Computed values

When Ag_Mn in phi-Mn3Al10 (1 out of 6) is calculated with r2SCAN meta-GGA, the near-Fermi-level density of states (DOS, window half-width ≈ 0.4 eV) is 0.373 states/eV per atom, the near-EF spin polarization is -14.82 %, the net spin magnetisation per cell is 8.897 μB and the maximum local spin moment is 2.240 μB.
We ran r2SCAN meta-GGA on Co_Pt in Y2PtSi3 (space group P6/mmm, hexagonal) (1 out of 4) and found that its near-Fermi-level density of states (DOS, window half-width ≈ 0.4 eV) is 0.338 states/eV per atom.
When V_Se (q = 0) in HfSe (space group P63/mmc, hexagonal) (36-atom supercell) is calculated with r2SCAN+SOC, the near-Fermi-level density of states (DOS, window half-width ≈ 0.4 eV) is 0.354 states/eV per atom.
When V_Pt (q = 0) (site 2 of 4) in Ti2Pt9Zn (space group P4/mmm, tetragonal) (24-atom supercell) is calculated with GGA-PBEsol, the near-Fermi-level density of states (DOS, window half-width ≈ 0.4 eV) is 0.509 states/eV per atom.
We ran GGA-PBEsol on V_Si (q = 0) (site 2 of 2) in SnGe3Si (space group Cm, monoclinic) (30-atom supercell) (remark: doubtful: it relaxed to a cell whose proportions differ from the given one's by over 8%) and found that its near-Fermi-level density of states (DOS, window half-width ≈ 0.4 eV) is 0.255 states/eV per atom.
We ran WC on PtIn2 (space group Fm-3m, cubic) and found that its near-Fermi-level density of states (DOS, window half-width ≈ 0.4 eV) is 0.421 states/eV per atom.
We ran GGA-PBEsol on Co_As (q = 0) (site 1 of 3) in Ca2CoNi3As4 (space group P-4m2, tetragonal) (30-atom supercell) and found that its near-Fermi-level density of states (DOS, window half-width ≈ 0.4 eV) is 0.660 states/eV per atom, its near-EF spin polarization is -18.80 %, its net spin magnetisation per cell is 5.859 μB and its maximum local spin moment is 1.458 μB.
When V_La (q = 0) in CaLaPt4Sn2 (space group P-6m2, hexagonal) (32-atom supercell) is calculated with r2SCAN meta-GGA, the near-Fermi-level density of states (DOS, window half-width ≈ 0.4 eV) is 0.445 states/eV per atom.
We ran GGA-PBEsol on Zn_Si (q = 0) (next to 1 Si and 2 Zn) in Y3Zn2Si4 (space group C2/m, monoclinic) (27-atom supercell) and found that its near-Fermi-level density of states (DOS, window half-width ≈ 0.4 eV) is 0.357 states/eV per atom.
When BaV2P2 (space group I4/mmm, tetragonal) is calculated with HSE12, the near-Fermi-level density of states (DOS, window half-width ≈ 0.4 eV) is 0.401 states/eV per atom.
When Fe_Ir (site 3 of 3) in Zr2Ir3Ni3 (space group Pmmm, orthorhombic) (Fe doping level: 16.7%) is calculated with PBEsol+SOC, the near-Fermi-level density of states (DOS, window half-width ≈ 0.4 eV) is 0.821 states/eV per atom, the net spin magnetisation per cell is 3.595 μB, the maximum local spin moment is 2.346 μB and the magnitude of the largest atomic orbital magnetic moment is 0.110 μB.
We ran HSE06+D3(BJ) on In_Mo (site 3 of 3) in TiMo3S5Se3 (space group Cm, monoclinic) (1 out of 6) and found that its near-Fermi-level density of states (DOS, window half-width ≈ 0.4 eV) is 0.219 states/eV per atom.
When hexagonal Fe3Sn is calculated with r2SCAN meta-GGA, the near-Fermi-level density of states (DOS, window half-width ≈ 0.4 eV) is 0.522 states/eV per atom, the near-EF spin polarization is -37.37 % and the maximum local spin moment is 2.748 μB. Measurements on Fe3Sn (P63/mmc) find an ordered moment of 2.27 μB (single crystal, for Fe, 2 K, SQUID saturation magnetisation per Fe).
When Mg_Ir (q = 0) in Mg3La3Ir2Au (space group P31m, trigonal) (27-atom supercell) is calculated with r2SCAN meta-GGA, the near-Fermi-level density of states (DOS, window half-width ≈ 0.4 eV) is 0.662 states/eV per atom.
We ran optB88-vdW on Cu3Ag3Sn2 (space group Pmm2) and found that its near-Fermi-level density of states (DOS, window half-width ≈ 0.4 eV) is 0.263 states/eV per atom.
We ran HSE06 hybrid DFT on ZrTi4N2 (space group R-3m, rhombohedral) and found that its near-Fermi-level density of states (DOS, window half-width ≈ 0.4 eV) is 0.682 states/eV per atom.